Relaxed structures from a DFT study of Au on Pb's site in PbZrO3 (Pbam)

They can include metastable forms and reference structures, such as a clean host or a free molecule. Learned potentials proposed many of the starting structures, and made any amorphous part.

A periodic cell (AuO96Pb31Zr32, atomic moments summing to 0.9 μB), relaxed in r2SCAN:
160
Lattice="0 11.8259 -8.2202 0 -11.8259 -8.2202 -11.8314 0 -8.2202" pbc="T T T"
Zr -10.286 -1.397 -22.575
O -8.795 -0.043 -22.502
O -10.503 -1.844 -20.554
O -10.147 3.794 -20.534
Au -10.756 1.866 -19.988
O -11.648 0.234 -19.038
O -5.864 0.039 -18.89
O -11.79 -5.844 -18.66
O -11.765 5.955 -18.703
O -8.735 -0.096 -18.562
Zr -10.41 -7.36 -18.502
Zr -10.261 -1.436 -18.521
Zr -7.441 1.489 -18.495
Zr -10.331 4.53 -18.45
O -11.652 -8.978 -18.263
O -9.103 -3.1 -18.272
O -6.143 -2.782 -18.278
O -11.726 2.922 -18.233
O -5.73 2.852 -18.241
O -8.665 3.105 -18.161
Pb -7.641 -7.457 -16.472
Pb -7.14 -1.491 -16.451
O -4.746 -1.155 -16.457
O -10.686 -1.116 -16.472
O -1.195 1.138 -16.477
O -7.703 7.067 -16.451
Pb -10.651 -10.288 -16.443
O -10.066 -7.039 -16.43
O -7.72 -4.769 -16.439
Pb -10.089 -4.394 -16.449
O -7.064 1.139 -16.44
Pb -10.61 1.495 -16.388
Pb -4.664 1.524 -16.432
Pb -7.61 4.374 -16.399
O -10.056 4.814 -16.443
Pb -10.102 7.528 -16.389
O -11.735 -8.935 -14.719
O -8.677 -8.729 -14.688
O -8.682 3.098 -14.652
O -2.795 3.09 -14.717
O -9.086 -3.113 -14.629
O -3.133 -3.08 -14.641
O -6.105 -2.834 -14.621
O -11.631 2.821 -14.647
O -5.716 2.82 -14.621
O -9.071 8.741 -14.618
Zr -7.457 -10.35 -14.374
Zr -10.394 -7.425 -14.394
Zr -4.49 -7.365 -14.387
Zr -7.344 -4.438 -14.379
Zr -10.307 -1.465 -14.401
Zr -4.378 -1.461 -14.395
Zr -7.447 1.464 -14.389
Zr -10.406 4.457 -14.379
Zr -4.476 4.451 -14.398
Zr -7.333 7.388 -14.389
O -8.892 0.017 -14.294
O -3.001 0.032 -14.33
Zr -1.502 1.475 -14.335
O -11.789 -5.916 -14.175
O -5.94 -5.925 -14.223
O -5.905 5.923 -14.246
O -0.066 -0.049 -14.141
O -2.954 -5.904 -14.004
O -11.819 0.014 -14.032
O -5.93 -0.008 -14.022
O -8.863 5.91 -14.011
O -2.921 5.891 -14.008
O -8.887 -5.954 -13.935
Pb -7.638 -7.375 -12.367
Pb -10.049 -4.394 -12.356
Pb -4.718 1.487 -12.396
Pb -1.792 4.467 -12.351
Pb -10.032 7.403 -12.351
Pb -4.745 -10.368 -12.336
O -7.228 -9.975 -12.328
O -4.281 -7.732 -12.337
Pb -1.801 -7.357 -12.332
Pb -4.109 -4.428 -12.32
O -7.551 -4.05 -12.337
O -1.632 -4.035 -12.338
O -10.483 -1.807 -12.349
O -4.572 -1.813 -12.334
Pb -7.059 -1.459 -12.325
Pb -1.12 -1.46 -12.343
Pb -10.67 1.469 -12.33
O -7.251 1.838 -12.339
O -1.72 1.813 -12.33
O -10.197 4.086 -12.333
O -4.265 4.063 -12.334
Pb -7.713 4.457 -12.326
Pb -4.092 7.416 -12.331
O -7.549 7.755 -12.332
O -4.585 9.982 -12.334
Pb -7.067 10.372 -12.314
O -8.857 -5.942 -10.74
O -2.927 -5.899 -10.668
O -11.802 0.029 -10.67
O -8.852 5.905 -10.652
O -2.902 5.867 -10.662
O -5.876 0.028 -10.641
O -5.912 -5.891 -10.448
O -8.848 -0.008 -10.432
O -5.891 5.947 -10.427
Zr -1.537 -10.355 -10.289
Zr -4.489 -7.365 -10.279
Zr -7.341 -4.427 -10.282
Zr -1.417 -4.409 -10.283
Zr -10.29 -1.456 -10.282
Zr -4.389 -1.473 -10.272
O -2.853 -0.11 -10.347
Zr -7.439 1.471 -10.288
Zr -1.6 1.471 -10.299
Zr -4.49 4.459 -10.283
Zr -7.339 7.387 -10.281
Zr -1.4 7.394 -10.279
Zr -4.375 10.361 -10.283
O -9.087 -3.112 -10.053
O -6.122 -2.805 -10.057
O -0.265 -2.674 -10.105
O -3.176 8.691 -10.071
O -0.205 9.041 -10.079
O -2.779 -8.733 -10.035
O -3.186 -3.127 -10.045
O -5.754 2.865 -10.009
O -8.692 3.095 -10.032
O -2.828 3.046 -9.942
Pb -1.727 -7.481 -8.212
O -4.151 -7.007 -8.232
O -1.744 -4.719 -8.223
Pb -4.165 -4.385 -8.21
Pb -7.144 -1.497 -8.198
Pb -1.261 -1.518 -8.192
O -10.626 -1.167 -8.23
O -4.74 -1.161 -8.216
O -7.09 1.137 -8.221
O -1.149 1.106 -8.241
Pb -4.716 1.538 -8.217
Pb -1.757 4.398 -8.223
O -4.132 4.823 -8.222
O -1.771 7.053 -8.23
Pb -4.17 7.455 -8.222
Pb -1.191 10.367 -8.149
O -3.147 -3.108 -6.38
O -6.112 -2.804 -6.4
O -0.179 -2.818 -6.394
O -5.727 2.84 -6.426
O -2.764 3.103 -6.441
O -0.158 8.984 -6.402
Zr -1.394 -4.456 -6.164
Zr -4.377 -1.467 -6.164
Zr -1.533 1.47 -6.175
Zr -1.416 7.393 -6.169
O -2.943 -0.004 -6.03
O -0.005 5.909 -6.004
O -5.886 0.024 -5.784
O -1.628 -4.074 -4.113
Pb -1.151 -1.469 -4.089
O -1.322 1.842 -4.132
O -2.926 -0.028 -2.235

A periodic cell (AuO96Pb31Zr32, charge +2, atomic moments summing to 0.9 μB), relaxed in r2SCAN:
160
Lattice="0 11.8259 -8.2202 0 -11.8259 -8.2202 -11.8314 0 -8.2202" pbc="T T T"
Zr -10.307 -1.425 -22.591
O -10.598 -1.818 -20.56
O -7.916 1.736 -20.503
O -10.081 3.821 -20.528
Au -9.814 1.959 -19.782
O -6.064 -0.076 -18.888
O -9.235 0.344 -18.679
O -11.384 2.577 -18.607
Zr -10.407 -7.378 -18.473
Zr -10.37 -1.459 -18.529
Zr -7.234 1.518 -18.372
O -5.667 2.765 -18.413
Zr -10.368 4.566 -18.436
O -9.007 -2.971 -18.269
O -6.044 -2.881 -18.187
O -8.465 3.306 -18.053
Pb -10.55 -10.332 -16.495
Pb -10.112 -4.358 -16.491
O -1.264 1.135 -16.462
Pb -7.648 -7.451 -16.446
O -10.095 -7.006 -16.419
O -7.698 -4.759 -16.428
Pb -7.104 -1.55 -16.414
O -10.61 -1.067 -16.445
O -4.742 -1.119 -16.445
O -7.215 1.101 -16.43
O -10.145 4.757 -16.422
O -7.718 6.871 -16.437
Pb -10.191 7.572 -16.386
Pb -10.477 1.409 -16.308
Pb -7.7 4.503 -16.303
Pb -4.382 1.499 -16.209
O -8.757 -8.786 -14.794
O -2.86 3.014 -14.779
O -11.756 -8.928 -14.687
O -6.059 -2.873 -14.656
O -8.615 3.196 -14.661
O -9.057 8.732 -14.664
O -9.067 -3.101 -14.568
O -3.104 -3.038 -14.631
O -5.722 2.787 -14.628
O -11.575 2.753 -14.457
Zr -7.476 -10.343 -14.393
Zr -10.381 -7.439 -14.406
Zr -4.507 -7.401 -14.357
Zr -7.339 -4.446 -14.387
Zr -10.312 -1.461 -14.377
Zr -4.393 -1.466 -14.379
O -3.15 0.163 -14.362
Zr -7.397 1.463 -14.351
Zr -1.425 1.491 -14.354
Zr -4.487 4.445 -14.384
Zr -7.353 7.407 -14.357
O -9.027 0.146 -14.286
Zr -10.44 4.455 -14.335
O -0.166 -0.149 -14.163
O -5.969 5.866 -14.244
O -11.751 -5.893 -14.133
O -5.932 -5.925 -14.145
O -3.012 -5.869 -14.012
O -6.043 -0.086 -14.048
O -8.91 5.924 -13.978
O -2.955 5.889 -14.02
O -8.861 -5.969 -13.925
Pb -10.083 -4.41 -12.468
Pb -4.133 -4.475 -12.368
Pb -1.204 -1.445 -12.386
Pb -4.095 7.391 -12.361
Pb -7.104 10.423 -12.385
O -4.213 -7.742 -12.317
Pb -1.8 -7.436 -12.314
Pb -7.541 -7.224 -12.288
O -7.522 -4.099 -12.315
O -1.612 -4.05 -12.32
O -10.501 -1.807 -12.329
O -4.593 -1.767 -12.313
Pb -7.073 -1.411 -12.33
Pb -10.607 1.504 -12.323
Pb -4.379 1.48 -12.282
O -1.768 1.721 -12.344
O -7.478 1.821 -12.325
O -10.146 4.039 -12.301
O -4.236 4 -12.335
Pb -7.703 4.458 -12.328
Pb -10.054 7.362 -12.321
O -7.53 7.721 -12.329
O -4.637 9.993 -12.321
Pb -1.78 4.441 -12.228
O -8.969 -5.888 -10.741
O -2.998 5.928 -10.681
O -3.045 -5.821 -10.62
O -6.072 -0.119 -10.584
O -8.923 5.958 -10.628
O -6.035 -6.012 -10.476
O -0.309 -0.271 -10.51
O -0.092 5.79 -10.467
O -0.044 -5.964 -10.438
O -5.945 5.869 -10.421
Zr -1.531 -10.368 -10.266
Zr -4.485 -7.367 -10.263
Zr -1.425 -4.461 -10.28
Zr -7.355 -4.403 -10.282
Zr -10.311 -1.465 -10.28
O -8.986 0.098 -10.323
O -3.179 0.205 -10.338
Zr -1.488 1.417 -10.305
Zr -7.432 1.48 -10.307
Zr -4.491 4.443 -10.277
Zr -7.33 7.387 -10.269
Zr -1.434 7.398 -10.27
Zr -4.403 10.34 -10.272
Zr -4.412 -1.468 -10.246
O -5.662 2.747 -10.094
O -11.608 2.768 -10.073
O -2.645 3.178 -10.063
O -2.734 -8.682 -10.021
O -3.034 -2.956 -9.955
O -6.004 -2.93 -9.968
O -3.116 8.761 -10.03
O -0.106 8.908 -9.997
O -8.976 -3.026 -9.931
O -0.065 -2.945 -9.913
O -8.673 3.121 -9.945
Pb -1.208 -1.562 -8.285
Pb -1.725 -7.478 -8.194
O -4.208 -7.038 -8.226
O -1.761 -4.776 -8.203
Pb -4.139 -4.38 -8.229
Pb -7.203 -1.425 -8.24
O -10.662 -1.156 -8.226
O -4.759 -1.054 -8.184
O -7.063 1.164 -8.198
O -1.144 1.324 -8.231
Pb -4.668 1.477 -8.242
Pb -1.78 4.368 -8.186
O -4.155 4.719 -8.21
O -1.785 7.004 -8.224
Pb -4.17 7.449 -8.206
Pb -1.191 10.336 -8.16
O -0.142 -2.863 -6.454
O -0.111 8.894 -6.494
O -3.139 -3.064 -6.38
O -6.12 -2.808 -6.415
O -2.771 3.112 -6.356
Zr -1.388 -4.474 -6.159
Zr -4.407 -1.48 -6.158
O -8.806 -0.095 -6.198
Zr -1.509 1.471 -6.177
O -5.804 2.832 -6.216
Zr -1.432 7.37 -6.154
O -0.032 5.882 -5.951
O -3.05 0.082 -5.934
O -0.086 -0.063 -5.811
O -5.956 0.043 -5.669
Pb -4.432 1.399 -4.162
O -1.631 -4.088 -4.109
Pb -1.192 -1.432 -4.124
O -1.444 1.831 -4.109
O -0.093 -0.074 -2.413
O -3.085 0.086 -2.291

A periodic cell (AuO96Pb31Zr32, charge +3), relaxed in r2SCAN with forces of up to 0.10 eV/Å left:
160
Lattice="0 11.8259 -8.2202 0 -11.8259 -8.2202 -11.8314 0 -8.2202" pbc="T T T"
O -9.028 0.051 -22.114
O -11.674 0.035 -22.011
Au -10.323 0.32 -20.55
O -10.215 4.16 -20.551
O -10.418 -2.65 -20.549
O -11.673 0.035 -19.088
O -11.683 -5.715 -18.992
O -9.027 0.05 -18.987
O -5.98 -0.051 -18.836
O -11.784 5.927 -18.626
Zr -7.459 1.479 -18.516
Zr -10.428 4.365 -18.521
Zr -10.37 -1.711 -18.431
O -5.752 2.793 -18.269
O -8.683 3.115 -18.31
O -11.727 -8.926 -18.207
O -6.048 -2.888 -18.15
O -8.919 -3.006 -18.089
O -11.745 2.858 -18.132
Pb -10.035 7.31 -16.568
O -10.037 -7.049 -16.473
O -10.626 -1.158 -16.486
O -7.227 1.178 -16.468
Pb -4.67 1.549 -16.466
Pb -7.597 4.39 -16.497
Pb -10.666 -10.363 -16.437
Pb -7.599 -7.437 -16.386
O -7.69 -4.889 -16.444
Pb -7.14 -1.595 -16.419
O -4.675 -1.161 -16.438
O -1.132 0.991 -16.414
Pb -10.665 1.463 -16.446
O -10.038 4.777 -16.407
O -7.691 6.938 -16.435
O -10.626 10.668 -16.394
Pb -10.035 -4.515 -16.312
O -8.92 8.819 -14.786
O -11.742 -8.969 -14.749
O -9 -3.073 -14.662
O -11.723 2.897 -14.673
O -2.822 2.985 -14.724
O -8.681 -8.71 -14.572
O -3.207 -3.17 -14.584
O -6.095 -2.842 -14.648
O -0.273 -2.76 -14.625
O -5.73 2.792 -14.635
O -8.655 3.186 -14.522
Zr -7.458 -10.347 -14.364
Zr -10.427 -7.46 -14.36
Zr -4.468 -7.413 -14.374
Zr -7.319 -4.486 -14.375
Zr -1.49 -4.434 -14.385
Zr -10.279 -1.499 -14.387
Zr -4.392 -1.465 -14.411
Zr -7.442 1.45 -14.403
Zr -10.389 4.368 -14.389
Zr -4.513 4.433 -14.396
Zr -10.37 10.116 -14.449
O -11.784 -5.9 -14.255
Zr -1.499 1.495 -14.322
O -5.978 5.84 -14.276
Zr -7.324 7.391 -14.349
O -5.88 -5.938 -14.249
O -2.79 -0.166 -14.227
O -8.864 -0.005 -14.186
O -8.902 -5.883 -14.059
O -2.853 -6.022 -14.024
O -11.761 0.039 -14.046
O -5.906 -0.004 -14.044
O -2.928 5.852 -14.046
O -11.683 6.11 -13.89
O -9.004 6.094 -13.852
Pb -4.764 -10.352 -12.331
O -7.162 -9.953 -12.33
O -4.239 -7.824 -12.33
Pb -7.747 -7.438 -12.33
Pb -1.745 -7.377 -12.332
Pb -10.053 -4.557 -12.33
Pb -4.163 -4.368 -12.334
O -7.5 -4.104 -12.33
O -1.742 -4.007 -12.331
O -4.535 -1.856 -12.33
O -10.457 -1.81 -12.33
Pb -7.106 -1.492 -12.333
Pb -1.514 -1.466 -12.33
Pb -10.62 1.329 -12.331
Pb -4.756 1.512 -12.33
O -7.215 1.845 -12.33
O -1.624 1.849 -12.33
O -4.269 4.043 -12.33
O -10.207 4.073 -12.33
Pb -7.683 4.321 -12.33
Pb -1.814 4.462 -12.331
Pb -10.286 7.022 -12.33
Pb -4.098 7.424 -12.328
O -7.323 7.791 -12.33
O -4.626 9.961 -12.33
Pb -7.091 10.322 -12.33
O -9.003 6.094 -10.808
O -2.852 -6.024 -10.636
O -8.902 -5.884 -10.601
O -11.76 0.04 -10.613
O -5.907 -0.004 -10.617
O -2.927 5.851 -10.614
O -8.864 -0.006 -10.473
O -5.882 -5.939 -10.41
O -2.791 -0.165 -10.433
O -5.975 5.842 -10.384
Zr -4.469 -7.412 -10.287
Zr -7.319 -4.485 -10.285
Zr -1.491 -4.435 -10.275
Zr -10.279 -1.499 -10.273
Zr -4.392 -1.466 -10.251
Zr -7.443 1.449 -10.259
Zr -1.5 1.495 -10.338
Zr -10.39 4.369 -10.272
Zr -4.513 4.432 -10.264
Zr -1.406 7.346 -10.259
Zr -7.324 7.391 -10.311
Zr -4.396 10.332 -10.272
O -3.205 -3.169 -10.075
O -8.658 3.184 -10.137
O -3.155 8.69 -10.068
O -0.198 9.033 -10.112
O -9.003 -3.076 -10
O -6.094 -2.842 -10.01
O -0.272 -2.761 -10.034
O -5.731 2.793 -10.027
O -2.836 -8.855 -9.92
O -2.824 2.984 -9.935
Pb -4.222 7.416 -8.257
Pb -1.34 10.321 -8.319
Pb -1.766 -7.512 -8.199
O -4.173 -7.066 -8.225
O -1.729 -4.749 -8.24
Pb -4.221 -4.41 -8.183
Pb -7.138 -1.593 -8.241
O -4.678 -1.16 -8.223
O -1.131 0.992 -8.246
O -7.225 1.177 -8.192
Pb -4.671 1.547 -8.197
Pb -1.766 4.314 -8.242
O -4.173 4.76 -8.215
O -1.73 7.078 -8.2
Pb -1.338 -1.508 -8.121
O -6.047 -2.889 -6.509
O -2.832 2.975 -6.517
O -3.152 -3.132 -6.376
O -5.749 2.791 -6.39
O -0.195 -2.795 -6.329
Zr -1.406 -4.48 -6.181
Zr -4.395 -1.494 -6.168
Zr -1.538 1.424 -6.153
O -2.926 -0.07 -6.063
O -5.982 -0.053 -5.825
O -1.633 -4.12 -4.11
Pb -1.13 -1.603 -4.11
O -1.374 1.778 -4.11
O -2.924 -0.073 -2.157
Zr -1.538 1.424 -2.068

A periodic cell (AuO96Pb31Zr32, charge +3), relaxed in r2SCAN:
160
Lattice="0 11.8259 -8.2202 0 -11.8259 -8.2202 -11.8314 0 -8.2202" pbc="T T T"
O -11.751 2.777 -22.147
O -11.738 0.178 -22.043
O -10.528 -1.929 -20.553
Au -11.461 1.512 -20.549
O -11.736 0.177 -19.057
O -11.75 2.774 -18.945
O -5.811 0.109 -18.833
O -11.807 -5.879 -18.653
O -8.768 -0.133 -18.584
Zr -10.361 4.424 -18.563
Zr -10.42 -7.374 -18.481
Zr -10.288 -1.479 -18.538
Zr -7.474 1.427 -18.522
O -6.17 -2.76 -18.413
O -9.14 -3.132 -18.264
O -5.841 2.934 -18.161
O -8.731 3.022 -18.207
Pb -7.223 -1.53 -16.516
O -10.678 -1.079 -16.481
Pb -4.742 1.512 -16.504
Pb -7.644 4.321 -16.468
O -10.22 4.625 -16.482
Pb -10.057 7.418 -16.478
Pb -7.628 -7.521 -16.435
O -10.241 -7.213 -16.404
O -7.615 -4.635 -16.45
Pb -10.056 -4.414 -16.401
O -4.819 -1.255 -16.434
O -7.099 1.036 -16.431
Pb -10.58 1.433 -16.358
O -7.618 7.179 -16.434
O -5.867 2.98 -14.848
O -8.717 -8.791 -14.672
O -2.881 3.018 -14.733
O -3.205 -3.184 -14.611
O -9.085 -3.094 -14.636
O -0.285 -2.718 -14.593
O -2.71 -0.291 -14.573
O -8.724 3.013 -14.648
O -9.135 8.698 -14.616
O -11.639 2.781 -14.508
Zr -7.469 -10.397 -14.367
Zr -4.511 -7.377 -14.371
Zr -7.338 -4.438 -14.402
O -6.197 -2.677 -14.437
Zr -10.29 -1.451 -14.396
Zr -4.348 -1.509 -14.408
Zr -1.687 1.422 -14.412
Zr -7.426 1.499 -14.407
Zr -10.425 4.447 -14.414
Zr -4.507 4.44 -14.423
Zr -7.339 7.364 -14.381
Zr -10.286 10.352 -14.35
Zr -10.362 -7.409 -14.331
O -8.778 -0.043 -14.3
O -8.76 11.693 -14.299
O -8.881 -5.895 -14.151
O -5.852 -5.821 -14.24
O -11.818 5.936 -14.235
O -5.863 5.963 -14.162
O -11.814 -0.001 -14.11
O -8.838 5.854 -14.105
O -2.905 -5.955 -13.988
O -5.499 0.355 -13.984
O -2.971 5.841 -13.905
Pb -10.059 -4.409 -12.352
Pb -7.717 4.481 -12.356
Pb -1.626 4.556 -12.358
Pb -4.728 -10.453 -12.336
O -7.219 -9.959 -12.334
O -4.335 -7.733 -12.335
O -9.936 -7.63 -12.334
Pb -7.636 -7.449 -12.339
Pb -1.79 -7.346 -12.34
Pb -4.115 -4.462 -12.326
O -1.605 -4.073 -12.332
O -7.63 -4.04 -12.331
O -10.469 -1.802 -12.331
Pb -7.075 -1.666 -12.338
O -4.481 -1.74 -12.333
Pb -1.235 -1.627 -12.327
O -2.557 1.444 -12.331
Pb -4.749 1.544 -12.339
Pb -10.718 1.585 -12.344
O -7.09 1.872 -12.333
O -4.524 3.713 -12.33
O -10.164 4.085 -12.335
Pb -10.071 7.388 -12.344
Pb -4.14 7.396 -12.33
O -7.644 7.729 -12.334
O -4.529 10.09 -12.335
Pb -7.056 10.246 -12.345
O -2.961 5.833 -10.762
O -2.897 -5.958 -10.676
O -5.489 0.364 -10.68
O -8.831 5.847 -10.554
O -0.055 5.821 -10.554
O -8.862 -5.911 -10.516
O -11.796 0.019 -10.535
O -5.847 5.978 -10.492
O -5.839 -5.808 -10.428
O -8.766 -0.055 -10.353
Zr -1.553 -10.366 -10.285
Zr -4.514 -7.377 -10.299
Zr -1.425 -4.454 -10.257
Zr -7.342 -4.439 -10.263
Zr -10.285 -1.455 -10.272
Zr -4.354 -1.506 -10.261
Zr -1.694 1.421 -10.263
Zr -7.423 1.498 -10.261
Zr -7.34 7.359 -10.292
Zr -1.421 7.356 -10.295
Zr -4.383 10.342 -10.269
O -6.198 -2.675 -10.223
O -11.652 2.796 -10.161
Zr -4.506 4.443 -10.25
O -3.212 -3.186 -10.056
O -0.291 -2.711 -10.073
O -2.702 -0.301 -10.092
O -3.161 8.681 -10.064
O -0.152 8.945 -10.077
O -2.83 -8.764 -10.011
O -9.085 -3.098 -10.019
O -8.74 2.993 -9.997
O -2.898 3.001 -9.917
O -5.885 2.996 -9.805
Pb -10.575 1.437 -8.373
Pb -1.782 -7.461 -8.281
O -1.124 1.277 -8.284
Pb -1.265 10.301 -8.273
O -1.127 -10.53 -8.166
O -4.124 -6.961 -8.224
O -1.792 -4.805 -8.209
Pb -4.205 -4.405 -8.213
Pb -7.224 -1.522 -8.159
Pb -1.277 -1.518 -8.182
O -4.825 -1.249 -8.231
O -10.673 -1.094 -8.185
O -7.096 1.034 -8.235
Pb -4.734 1.514 -8.166
Pb -1.784 4.368 -8.177
O -4.12 4.866 -8.224
O -1.792 7.022 -8.24
Pb -4.202 7.414 -8.242
O -5.836 2.933 -6.514
O -3.152 -3.133 -6.393
O -0.139 -2.894 -6.373
O -2.817 3.069 -6.436
O -6.168 -2.761 -6.253
Zr -1.423 -4.463 -6.159
Zr -4.382 -1.479 -6.18
Zr -1.546 1.458 -6.167
Zr -1.428 7.375 -6.189
O -2.909 -0.054 -6.122
O -0.07 -6.017 -5.882
O -5.819 0.099 -5.827
O -1.626 -4.058 -4.116
Pb -1.139 -1.51 -4.107
O -1.377 1.734 -4.114
O -2.901 -0.065 -2.115

A periodic cell (AuO48Pb15Zr16, charge +3), relaxed in r2SCAN with forces of up to 0.16 eV/Å left:
80
Lattice="-5.9157 0 8.2202 5.9157 0 8.2202 0 11.8259 0" pbc="T T T"
O -0.134 3.05 1.606
O -0.258 9.116 1.984
Zr 1.4 4.398 2.058
Zr -1.414 7.407 2.051
O 0 5.929 2.36
O 0.318 0.538 2.742
O 1.321 3.62 4.031
O -2.452 1.458 4.124
Pb -1.583 4.637 4.109
Pb 1.727 7.441 4.062
O -1.693 7.696 4.11
O 1.412 9.995 4.109
Pb -1.223 10.24 4.137
Au 0.64 1.714 4.483
O 0.007 0.132 5.549
O -2.966 5.801 5.699
O 2.933 5.835 5.702
O -0.06 5.819 5.834
Zr 1.505 4.441 6.137
Zr 1.578 10.365 6.133
O 3.136 11.686 6.065
Zr -1.72 1.368 6.239
Zr 4.367 1.489 6.165
O 0.134 2.694 6.187
Zr -1.425 7.37 6.166
Zr -4.38 10.306 6.208
O -0.248 9.05 6.263
O -2.705 11.47 6.346
O 3.054 2.982 6.435
O -3.212 8.615 6.402
O 2.713 8.691 6.387
O -2.955 2.938 6.551
O 4.725 1.006 8.236
O -1.177 1.077 8.227
Pb -4.754 1.55 8.244
Pb 4.354 4.258 8.227
O -4.23 4.843 8.228
O 1.532 4.756 8.153
O -1.756 7.058 8.234
O 4.174 7.101 8.202
Pb 1.756 7.452 8.202
Pb -1.326 10.315 8.226
O 1.13 10.664 8.2
Pb 1.244 1.49 8.326
Pb -1.739 4.349 8.292
Pb -4.186 7.465 8.283
Pb 4.559 10.327 8.279
O -4.824 10.658 8.279
O 2.925 2.885 9.899
O -0.045 3.01 9.873
O -2.904 2.981 9.951
O 2.723 8.642 10.031
O -3.193 8.738 10.062
Zr 1.433 4.407 10.195
O -0.209 9.068 10.232
O 3.304 11.503 10.157
Zr 4.343 1.449 10.29
Zr -1.551 1.525 10.295
Zr -1.43 7.378 10.286
Zr 1.603 10.338 10.271
Zr -4.324 10.443 10.338
O -2.659 11.627 10.358
O 0.498 0.407 10.62
O -0.017 5.906 10.591
O -2.963 5.831 10.673
O 2.954 5.808 10.677
Pb 1.23 1.517 12.325
O -1.146 1.815 12.335
O 1.362 3.679 12.334
Pb -1.473 4.561 12.296
Pb 1.763 7.394 12.338
O -1.725 7.797 12.323
Pb -1.17 10.166 12.303
O 1.47 10.155 12.336
O 0.459 0.385 14.009
O -0.028 5.899 14.058
Zr 1.424 4.421 14.43
Zr -1.435 7.384 14.377
O -0.221 9.046 14.424
O -0.025 3.014 14.862
